Within G0W0 from r2SCAN, orthorhombic ordered NiSn₀.₂₅Ge₀.₇₅ (Imm2) is found to have a G0W0 quasiparticle lifetime of electrons 2 eV above the Fermi level of 9.9 fs, an electron IMFP at 2 eV (G0W0) of 8.2 nm, an electron IMFP at 5 eV (G0W0) of 1.87 nm, a hot-hole lifetime at 2 eV (G0W0) of 5.8 fs and an inelastic mean free path (IMFP) of 2 eV holes from G₀W₀ of 0.6 nm. Within Boltzmann equation in r2SCAN, Sr3B2S6 (C2/c) is found to have a Wigner coherence term as a fraction of the total lattice thermal conductivity at 300 K (r2SCAN, Boltzmann transport) of 14.81 %, a max/min LTC anisotropy at 300 K (DFT-r2SCAN + BTE) of 1.47, a lattice thermal conductivity along the least conductive direction at 300 K (BTE, r2SCAN) of 1.35 W/(m K), a mean ratio of phonon line width to phonon frequency at 300 K (DFT-BTE, r2SCAN) of 2.40 % and a mean phonon thermal conductivity at 300 K calculated with the r2SCAN functional of 1.63 W/(m K). Within r2SCAN meta-GGA, trigonal Co-In compound Co₂In₃ (P-3m1) (NSP calculation) is found to have a calculated bandgap of 0.00 eV. The (101) surface plane of CuAu-type LiBi was studied in r2SCAN+rVV10, where its surface energy γ equals 0.46 J/m^2. Within r2SCAN meta-GGA, trigonal Sc₂NbN₃ (scandium niobium nitride) (P-3m1) is found to have a net spin moment of 0.00 μB/atom. tetragonal KCu₄Se₃ (potassium copper selenide) (P4/mmm) was studied in r2SCAN with the coupling to phonons, where its linear specific heat coefficient γel (r2SCAN, incl. any SOC correction) equals 9.47 mJ/(mol K²). orthorhombic ScAsTe (Pnma) was studied in r2SCAN meta-GGA, where its mean atomic volume equals 22.5 Å³ per atom. Within r2SCAN meta-GGA, tetragonal ZrSiO₄ (I4₁/amd) is found to have a lattice thermal conductivity along the a axis at 300 K from the Boltzmann transport equation with r2SCAN of 20.21 W/(m K), a lattice contribution to the thermal conductivity along b at 300 K (Boltzmann transport, r2SCAN meta-GGA) of 20.21 W/(m K), a c-axis lattice thermal conductivity at 300 K from the Boltzmann transport equation with r2SCAN of 24.08 W/(m K), a κ-weighted median phonon MFP (r2SCAN, BTE, 300 K) of 55.0 nm, an average LTC at 300 K excluding isotope scattering, from r2SCAN Boltzmann transport calculations of 21.92 W/(m K) and a four-phonon contribution to the total scattering rate of heat-carrying phonons at 300 K (BTE, r2SCAN) of 3.8 %. When it is measured, the thermal conductivity is 0.0401 W/(cm K) (zircon, single crystal, in the basal plane, 318.7 K, natural crystal with some impurity) and the thermal conductivity is 4.05 W/(m K) (zircon, single crystal, along c, 311 K, natural mineral, high vacuum apparatus). cubic MgIn₂S₄ (magnesium indium sulfide) (Fd-3m) was studied in AMSET without the carriers' screening of phonons (r2SCAN's bands fitted to HSE06's, with spin-orbit coupling), where its ratio of POP to total scattering rate for electrons in the pristine crystal at T = 600 K equals 99 %, its n-type power factor anisotropy at 600 K (AMSET, best-axis peak over worst-axis value at the same doping) equals 1.0, its peak n-type thermoelectric power factor S²σ at 600 K along the most favorable axis, from AMSET equals 10.8 μW/(cm K²), its electrical conductivity σ calculated with AMSET for 10¹⁹ cm⁻³ electron doping at 600 K equals 34 S/cm and its electron mobility at n = 10¹⁹ cm⁻³ and 600 K (AMSET) equals 21 cm² V⁻¹ s⁻¹. Within r2SCAN, for the best-conducting or the mean polarisation, cubic Ca-Cu compound CaCu₂ (Fd-3m) is found to have a lowest plasmon energy ħω_p (highest-conductivity or averaged polarization) of 9.28 eV. hexagonal Zr₃Al₃C₅ (zirconium aluminum carbide) (P6₃/mmc) (wavelength: 555, thickness: 200) was studied in PBEsol, for the best-conducting or the mean polarisation, where its lowest plasmon energy ħω_p (highest-conductivity or averaged polarization) equals 0.95 eV and its ħω at interband Im ε = 1 (best-conducting or mean polarization) equals 0.99 eV. Within r2SCAN meta-GGA, tetragonal Hg₅OS₄ (I-4m2) is found to have a mean atomic volume of 24.1 Å³ per atom. stannite Cu₂ZnSiTe₄ (gap: own, wavelength: 589, thickness: 500) was studied in r2SCAN with independent particles and r2SCANh's gap, where its variation of the optical absorption onset with polarisation equals 0.11 eV, its α at λ = 589 nm equals 16.72 per μm, its theoretical maximum solar cell efficiency for a film 500 nm thick equals 27.2 % and its independent-particle electronic dielectric constant equals 9.76. Within r2SCAN meta-GGA, rock-salt ZrC is found to have a bandwidth of hyperbolic dispersion of 0.00 eV, a chroma √(a*² + b*²) of 5, a CIELAB lightness of 72, a red–green coordinate a* of 1, a CIELAB b* of 4.7 and a lowest plasma energy Ep over electric-field directions of 3.25 eV. orthorhombic La-Ag-Ga compound LaAg₄Ga₂ (Cmmm) (gap: HSE06, wavelength: 193, period: 100, width: 30, height: 150) was studied in an index that was given by hand (remark: with an index that was given by hand), where its WGP extinction ratio at 193 nm equals 11.7 dB, its WGP transmittance at 193 nm equals 23 %, its film refractive index at 193 nm equals 1.23 and its optical constant k of the film at 193 nm equals 1.42. orthorhombic SrV₂O₅ (strontium vanadium oxide) (Pmmn) was studied in Boltzmann equation in r2SCAN, where its Wigner coherence term as a fraction of the total lattice thermal conductivity at 300 K (r2SCAN, Boltzmann transport) equals 3.75 % and its mean ratio of phonon line width to phonon frequency at 300 K (DFT-BTE, r2SCAN) equals 1.56 %. Within DFT (PBEsol), the (001) surface plane of tetragonal HfTaN (hafnium tantalum nitride) (P4/nmm) is found to have a surface energy γ of 1.99 J/m^2. Within r2SCAN+U, rhombohedral NaMnCl₃ (sodium manganese chloride) (R-3) (remark: the magnetic order is undecided) is found to have a net spin moment of 0.00 μB/atom. Within r2SCAN meta-GGA, rhombohedral ScInO₃ (scandium indium oxide) (R-3) is found to have a net spin moment of 0.00 μB/atom. tetragonal La₂MoO₆ (lanthanum molybdenum oxide) (I-42m) was studied in HSE06 hybrid DFT, where its net spin moment equals 0.00 μB/atom. orthorhombic Cd₃BeS₄ (cadmium beryllium sulfide) (Pmn2₁) was studied in HSE06 hybrid DFT, where its calculated bandgap equals 2.75 eV. The (210) surface plane of tetragonal HfTe₄ (hafnium telluride) (P4/mcc) was studied in r2SCAN+rVV10, where its surface energy γ equals 0.39 J/m^2. Within r2SCAN meta-GGA, the (10-12) surface plane of Ti₂TlC MAX phase is found to have a surface energy γ of 1.92 J/m^2. Within r2SCAN meta-GGA, hexagonal MnPtGa is found to have a mean atomic volume of 15.1 Å³ per atom. Experimentally, it has a volume of 15.08 Å³/atom (diffraction). Within r2SCAN meta-GGA, the (114) surface plane of tetragonal Fe-Pd compound FePd₇ (I4/mmm) is found to have a surface energy γ of 1.59 J/m^2. The (10-14) surface plane of rhombohedral Mn₂FeTaO₆ (manganese iron tantalum oxide) (R3) was studied in r2SCAN meta-GGA, where its surface energy γ equals 1.02 J/m^2. Within DFT (PBEsol), cubic Ti₃ZnO (titanium zinc oxide) (Pm-3m) is found to have a ρ of 5.64 g cm⁻³, a decomposition energy (negative if stable) of 50 meV per atom and an electronic DOS g(EF) of 1.06 per eV per atom. Within r2SCAN+rVV10, BaP2 (P21/c) is found to have a formation enthalpy of -1.01 eV/atom. orthorhombic HoB (holmium boride) (Cmcm) was studied in optB86b-vdW, where its formation enthalpy equals -0.44 eV/atom. Within r2SCAN meta-GGA, the (013) surface plane of orthorhombic Ta-Nb-In compound TaNb₁₂In₃ (Pmmm) is found to have a surface energy γ of 2.26 J/m^2. Within HSE06, of the electrons alone, at long wavelengths, cubic La₃YO₆ (lanthanum yttrium oxide) (Ia-3) is found to have a linear birefringence of 0.000 and an index of refraction (n) of 1.925. Within r2SCAN+U, monoclinic Cu₃V₂O₈ (copper vanadium oxide) (P2₁/c) is found to have a highest magnetic moment on any atom of 0.71 Bohr magnetons, a net magnetization of 0.00 T and a ferromagnetic stabilization energy relative to the lowest competing magnetic order of -8 meV per magnetic atom.